First-principles data

At the the study of adsorption in HSE06 (starting from r2SCAN's structures) level, a (001) slab of kusachiite (Bi2CuO4) (slab: large) shows an adsorption energy of OH by HSE06 of 1.50 eV. At the r2SCAN+rVV10 level, MoZn4In8Sn3Sb16 [P-4m2] shows a density of 5.72 g/cm³, an energy above competing phases of 75 meV/atom and a cohesive energy of 2.84 eV/atom. At the r2SCAN level, orthorhombic As1 Li1 Sr1 [Pnma, No. 62] shows a net moment of 0.00 μB/atom. In experiments on Pb3O4 (P42/mbc), the volume is 18.20 Å³/atom (293 K, diffraction). According to r2SCAN+rVV10, Pb3O4 [P42/mbc] has a volume of 18.3 Å³/atom. According to r2SCAN+rVV10, trigonal Ag1 Sc1 Te2 [P-3m1, No. 164] has an energy of formation of -0.92 eV/atom. At the PBEsol level, Ba3Sc2Cu6In2O5 [Pmm2] shows a net moment of 0.00 μB/atom. According to PBEsol, Ni3SeS [R3] has a net moment of 0.00 μB/atom. At the r2SCAN+rVV10 level, the tetragonal In1 Li1 S5 Zn3(100) surface [I-4, No. 82] shows a surface energy of 0.81 J/m2. At the r2SCAN+rVV10 level, CsSc3Te5 [C2/m] shows a calculated band gap of 0.31 eV. At the RPA, on RPBE's structures level, the tetragonal Hf1 N2 Sc1(001) surface [I41/amd, No. 141] (sites: 1) shows an adsorption energy of H in the RPA of -0.27 eV. According to HSE06+D3, rhombohedral ordered In0.5Al1.5S3 [R3m, No. 160] has a net moment of 0.00 μB/atom. At the r2SCAN level, cubic Ba1 Rh1 Sb1 [P213, No. 198] shows a net moment of 0.00 μB/atom. At the HSE06 level, CaPo [Fm-3m] shows a calculated band gap of 2.12 eV. According to the study of doping limits (r2SCAN+rVV10, against HSE06's band edges), orthorhombic Ge2 Na2 Se5 [Pna21, No. 33] has a p-type doping limit above the valence-band top of 0.31 eV, a n-type doping limit below the conduction-band bottom of 0.34 eV and a higher doping limit of 0.34 eV. According to PBEsol, trigonal Cd2 Ti1 [P-3m1, No. 164] (face: (0 0 1)) has a mean surface energy of the equilibrium shape of 0.87 J/m², a share of the equilibrium shape on its main form of face of 61 %, a flatness of the equilibrium shape of 1, an elongation of the equilibrium shape of 1.12, a sphericity of the equilibrium shape of 0.90 and a formation energy of a 5 nm particle of 0.196 eV per atom. According to G0W0 from r2SCAN (with r2SCAN's spin-orbit coupling added), Sr2LuNbO6 [P21/c] has a calculated least direct gap by G0W0 with spin-orbit coupling of 5.21 eV and a calculated excess of the least direct gap over the band gap by G0W0 with spin-orbit coupling of 0.10 eV.